Calculated properties

According to r2SCAN+rVV10, monoclinic K2PmDyS4 in P2/m has a formation energy per atom of -2.18 eV atom⁻¹. According to r2SCAN meta-GGA, tetragonal Ba2Ag4Ga3Sn in P-4m2 has a distance between the nearest silver and gallium atoms of 2.66 Å, a distance between the nearest silver and tin atoms of 2.82 Å and a distance between the nearest barium and silver atoms of 3.56 Å. At the r2SCAN meta-GGA level, HfZrCo2 in Fm-3m shows a magnitude of the Hf spin magnetic moment with spin-orbit coupling of 0.20 Bohr magnetons, a magnitude of the Zr spin magnetic moment with spin-orbit coupling of 0.20 Bohr magnetons, a magnitude of the Co spin magnetic moment with spin-orbit coupling of 1.46 Bohr magnetons and a net spin magnetic moment including spin–orbit interaction of 1.96 μB per formula unit. At the r2SCAN meta-GGA level, trigonal LaYNi2Si2 in P-3m1 shows a per-atom electron population of the occupied Ni(3d) states of 8.9, a DOS-weighted average of E − EF over occupied Ni 3d states of -1.91 eV, a per-atom electron population of the occupied Si(3p) states of 3.2 and a DOS-weighted average of E − EF over occupied Si 3p states of -2.50 eV. At the r2SCAN+rVV10 level, BaYAgSe3 in P21/m shows a Vzz(Y) of -2.25 ×10²¹ V/m² and a quadrupole asymmetry parameter for yttrium of 0.99. According to HSE06 hybrid DFT, orthorhombic AcAg2BSe4 in I222 has a computed Eg of 0.88 eV. At the r2SCAN meta-GGA level, rhombohedral Pd6Au2BP in R-3 shows a density of states at the Fermi energy of 0.29 per eV per atom. According to r2SCAN+rVV10, KSbSeS in C2 has a distance between the nearest antimony and sulfur atoms of 2.44 Å, a distance between the nearest antimony and selenium atoms of 2.58 Å, a distance between the nearest potassium and selenium atoms of 3.20 Å and a distance between the nearest potassium and sulfur atoms of 3.21 Å. Experiment gives Ca5Sb3 (P63/mcm) a volume of 31.02 Å³/atom (diffraction). At the r2SCAN+rVV10 level, hexagonal Ca5Sb3 in P63/mcm shows a mean atomic volume of 30.5 Å^3/atom. According to r2SCAN meta-GGA, tetragonal TiNb in P4/nmm has an imaginary dielectric function ε2 (interband only) at 3 eV of 16 and an imaginary dielectric function ε2 (interband only) at 5 eV of 12. At the r2SCAN meta-GGA level, KNaHgTe2 in I-4m2 shows an electronic band gap at the r2SCAN level without SOC of 0.60 eV. According to HSE06 hybrid DFT, C10H8CdCl2N2 in Pban has a computed Eg of 3.94 eV. At the r2SCAN meta-GGA level, tetragonal SrYSe2F in P4/nmm shows a Vzz(Sr) of 2.68 ×10²¹ V/m², a quadrupole asymmetry parameter for strontium of 0.00, a magnitude of e²qQ/h at the Sr site of 19.7 MHz, a highest nuclear quadrupole resonance frequency of strontium of 3.29 MHz, a Vzz(Y) of -8.66 ×10²¹ V/m² and a quadrupole asymmetry parameter for yttrium of 0.00. According to r2SCAN meta-GGA, tetragonal ScMg2Zr in P4/mmm has a distance between the nearest magnesium and zirconium atoms of 3.08 Å and a distance between the nearest scandium and magnesium atoms of 3.09 Å. According to r2SCAN+rVV10, RbNaTl2Br8 in I-4 has an energy separation ΔE to the next valence band of 0.00 eV. At the r2SCAN meta-GGA level, cubic MoMn4Ga in F-43m shows a plasma energy of 2.67 eV, a Fermi-surface rms average of vF of 1.94 ×10⁵ m/s and a ρ·λ of 14.4 ×10⁻¹⁶ Ω m².